PdNi3Si4 (space group Pmm2, orthorhombic) was studied in r2SCAN, where its formation enthalpy equals -0.4 eV per atom.

PrCu3Ru4O12 (space group Im-3) was studied in HSE06 (remark: 4f levels left out), where its calculated energy gap equals 0.0 eV.

AlNb2HfC2 (space group P6_3/mmc, hexagonal) was studied in r2SCAN, where its calculated energy gap equals 0.0 eV.

Within r2SCAN, Zr7Zn (space group Fm-3m) is found to have a real permittivity ε′ at 633 nm of -9.8 and an absorptive part ε_2 of the complex permittivity for 633 nm light of 14.

As measured, MoO3 (Pnma) has a volume of 12.69 Å³/atom (diffraction). MoO3 (space group P6/mmm, hexagonal) was studied in r2SCAN, where its average volume per atom equals 15 Å^3/atom.

InCdF5 (space group C2/c, monoclinic) was studied in r2SCAN, where its electron effective mass for density of states calculations equals 0.45 m_e, its N_c at room temperature equals 7.6e+18 per cm³, its energy separation to the next conduction band equals 3.24 eV, its hole effective mass m_p* equals 2.0 m_e, its hole density-of-states effective mass equals 6.4 m_e and its effective density of states in the valence band at room temperature equals 4.1e+20 per cm³.

ZnIr2La2 (space group C2/c, monoclinic) was studied in r2SCAN, where its average Bader volume of La equals 21.7 Å^3, its average Bader volume of Ir equals 25.2 Å^3 and its average Bader volume of Zn equals 17.3 Å^3.

Within r2SCAN, Ga3Ge (space group P4/mmm) is found to have a volume-normalised absorption cross-section of a small spherical particle in water over 400–700 nm of 2.8 μm²/μm³ and a volume-normalised absorption cross-section of a small spherical particle in water over 700–1350 nm of 0.65 μm²/μm³.

Within r2SCAN, TiHf2ScP4 (space group P2/m, monoclinic) (remark: metallic, and in good metals electrons carry most of the heat) is found to have a ratio of bulk modulus to shear modulus of 1.44, a longitudinal sound velocity of 5.89 km s⁻¹, a transverse acoustic velocity of 3.54 km s⁻¹, a mean sound speed of 3.91 km s⁻¹, a Debye characteristic temperature of 449 K and a glass limit of κ_lat of 1.1 W/m-K.

Within r2SCAN, K6PuO6 (space group R-3) is found to have a calculated energy gap of 0.9 eV.

Within r2SCAN, Pt2RuSc3Ge3 (space group Amm2, orthorhombic) is found to have an average interband contribution to Im(ε) in the 800–2500 nm range of 22.

Cu2AgLaF8 (space group I-4, tetragonal) was studied in r2SCAN, where its modulus of elasticity in shear equals 18.8 GPa, its modulus of elasticity equals 50.5 GPa, its Poisson's ratio ν equals 0.34, its mass per unit volume equals 5.29 g/cm³, its modulus of hydrostatic compression equals 37.9 GPa and its universal anisotropy factor A_U equals 3.2.

K2TcBr5Cl (space group I4mm) was studied in r2SCAN+rVV10, where its E_hull equals 8 meV/atom, its E_coh per atom equals 3.25 eV per atom and its mass per unit volume equals 3.82 g/cm³.

Within r2SCAN, EuHfB2O6 (space group R-3, rhombohedral) is found to have an effective mass of conduction electrons within the a–b plane of 1.3 m_e and an electron effective mass m_e* along the c direction of 1.4 m_e.

Sc7Bi (space group Fm-3m) was studied in r2SCAN, where its real permittivity ε′ at 633 nm equals -3.9 and its absorptive part ε_2 of the complex permittivity for 633 nm light equals 16.

Within r2SCAN+rVV10, Pt2FrS3 (space group R-3m, rhombohedral) is found to have a calculated E_g (direct) of 1.47 eV, a calculated SOC-corrected band gap of 1.33 eV and a calculated minimum direct band gap with spin-orbit coupling of 1.33 eV.

AlIn2AsSe3 (space group Cm, monoclinic) was studied in HSE06, where its calculated energy gap equals 1.4 eV.

Sr3CaMn2O5S2 (space group I-4m2) was studied in r2SCAN, where its magnitude of e²qQ/h at the Mn site equals 46.1 MHz, its highest Mn NQR frequency equals 13.8 MHz, its EFG V_zz (S) equals 2.06 ×10²¹ V/m², its EFG asymmetry parameter η at the S site equals 0.09, its magnitude of e²qQ/h at the S site equals 3.46 MHz and its highest S NQR frequency equals 1.73 MHz.

PdS (space group P4_2/mmc, tetragonal) was studied in r2SCAN, where its EFG V_zz (S) equals 4.01 ×10²¹ V/m², its EFG asymmetry parameter η at the S site equals 0.00, its magnitude of e²qQ/h at the S site equals 6.73 MHz and its highest S NQR frequency equals 3.37 MHz.

C26H6F4N4S4 (space group P-1, triclinic) was studied in HSE06, where its calculated energy gap equals 0.7 eV.

Sn3In8Sr3 (space group Immm, orthorhombic) was studied in r2SCAN, where its real permittivity ε′ at 633 nm equals -8.7 and its absorptive part ε_2 of the complex permittivity for 633 nm light equals 27.

Within r2SCAN, ZnPdZrSc (space group P4mm, tetragonal) is found to have a real permittivity ε′ at 633 nm of -5.0 and an absorptive part ε_2 of the complex permittivity for 633 nm light of 17.

Within r2SCAN, In6Au4Sr (space group I-42m, tetragonal) is found to have an Au 5d orbital occupancy per atom of 9.6, a mean energy of the filled gold 5d states measured from the Fermi level of -5.12 eV, an In 5s orbital occupancy per atom of 1.4, a mean energy of the filled indium 5s states measured from the Fermi level of -5.43 eV, an In 5p orbital occupancy per atom of 2.1 and a mean energy of the filled indium 5p states measured from the Fermi level of -3.18 eV.

Al6GaCu (space group P4/mmm, tetragonal) was studied in r2SCAN, where its interband imaginary permittivity ε″ at 0.5 eV equals 180, its interband imaginary permittivity ε″ at 0.75 eV equals 97, its interband imaginary permittivity ε″ at 1 eV equals 53, its interband imaginary permittivity ε″ at 1.25 eV equals 28, its interband imaginary permittivity ε″ at 1.5 eV equals 20 and its interband imaginary permittivity ε″ at 2 eV equals 32.